Calculated properties

Calculations on BaPd3Sn(100) (Imma, No. 74) with r2SCAN yield an energy of hydrogen adsorption with the regularized-restored SCAN (r²SCAN) functional of -0.99 eV.

With r2SCAN, we obtain for Ga7SbSe20 (Cm) a r2SCAN high-frequency relative permittivity of 10.03.

Calculations on TaFeGe (Pnma, No. 62) with r2SCAN yield a mass density of 11.80 g/cm³, an energy above the convex hull of competing phases of -19 meV/atom, a cohesive energy (E_coh) of 5.75 eV per atom and a Fermi-level density of states of 0.44 per eV per atom.

With r²SCAN+U, we obtain for pseudobrookite-type CoTi2O5 an O2 release energy of 5.35 eV per molecule and a relative mass loss Δm/m0 for the first O2 release step of 6.8 %.

Calculations on La2Ir2O7 (Fd-3m, No. 227) with PBEsol yield a magnetic moment per atom of 0.00 Bohr magnetons per atom.

Calculations on Sc5Sb2 (Cmcm) (compare: mixture) with LDA yield a volume V calculated within the local density approximation (LDA) of 21.78 A^3/atom, a formation energy in the local density approximation of -0.734 eV per atom and a largest magnetic moment on any atom from DFT-LDA of 0.00 μB.

With r2SCAN, we obtain for AlIrO4 (Cmmm, No. 65) an elongation ratio of the Wulff shape of 1.01, a degree of flatness of the equilibrium particle shape of 1.88, an area fraction of the dominant facet family in the Wulff shape of 41 %, an average surface energy γ_avg of the Wulff particle of 1.453 J/m2 and a ΔEf (5 nm particle) of -1.711 eV per atom.

Calculations on Zn2SiO4-III (Pnma) with HSE06 yield a magnetic moment per atom of 0.00 Bohr magnetons per atom.

Calculations on GdY3Fe4O12 (Pm) with HSE06 yield a volume of 11.3 A^3/atom.

With r2SCAN, we obtain for Zr3RhN (Cmcm, No. 63) a B0 of 171 GPa.

Calculations on InTe (P63/mmc, No. 194) with r2SCAN yield a B0 of 16 GPa. In experiments on InTe (I4/mcm), the bulk modulus is 28.7 GPa (high-pressure diffraction).

With r2SCAN, we obtain for K8Ag8YBi7Cl40(010) (P-1, No. 2) a specific surface energy of 0.19 J/m2.

Calculations on SrY2O2(105) (I4/mmm, No. 139) with r²SCAN+rVV10 yield a specific surface energy of 0.80 J/m2.

Calculations on La32PN31 (Pm-3m, No. 221) with r²SCAN, harmonic yield a r2SCAN wavenumber of the lowest Γ-point optical phonon (negative when imaginary) of -197 1/cm, a r2SCAN wavenumber of the highest optical mode at Γ excluding the non-analytical term of 472 1/cm, a r2SCAN frequency of the softest cell-doubling mode (imaginary shown as negative) of -144 1/cm, a phonon ω_min (r2SCAN, negative if imaginary, else 0) of -197 1/cm and a max. phonon freq. (r2SCAN) of 502 1/cm.

With r2SCAN, we obtain for BaPd3Sn2 (P6mm) a formation energy of -0.66 eV per atom.

With r²SCAN+rVV10, we obtain for Sc6ReO12 (R-3) a mass density of 5.05 g/cm³, an energy above the convex hull of competing phases of 3 meV/atom and a cohesive energy (E_coh) of 6.99 eV per atom.

With r2SCAN, we obtain for Ho2Ni2Pb (Cmmm, No. 65) a mass density of 10.70 g/cm³, an energy above the convex hull of competing phases of 1 meV/atom and a Fermi-level density of states of 0.59 per eV per atom.

Calculations on Fe6ZnInN2 (Fm-3m, No. 225) with r²SCAN+rVV10 (remark: the magnetic order is undecided) yield a magnetic moment per atom of 1.35 Bohr magnetons per atom.

Calculations on Ga2Hf5N3(01-12) (R-3m, No. 166) with r2SCAN yield a ΔE_CO* (r2SCAN) of -1.871 eV.

With r2SCAN, we obtain for interstitial cobalt in Ba2CaO3 (P-3m1, No. 164) a lattice volume expansion due to a single cobalt interstitial of 30.4 Å3 and a change in the cell's net magnetic moment due to a single cobalt interstitial of 1.78 μB.

Calculations on TlCuTe(100) (P4/nmm, No. 129) with r²SCAN+rVV10 (remark: perhaps lowered by a distortion) yield a specific surface energy of 0.26 J/m2.

Calculations on cubic PbHfO3 (Pm-3m, No. 221) with r²SCAN+rVV10 yield a volume of 14.0 A^3/atom. In the lab, PbHfO3 (Pbam) shows a volume of 14.10 Å³/atom (100 K, diffraction).

Calculations on the (10-10) surface of Mn2GaC MAX phase (P63/mmc) with the study of adsorption in BEEF-vdW (on RPBE's structures) yield a standard deviation of the hydrogen adsorption energy over the BEEF-vdW ensemble of 0.06 eV.

Calculations on LiCu2Sn (P63/mmc, No. 194) with r2SCAN yield a formation energy of -0.19 eV per atom.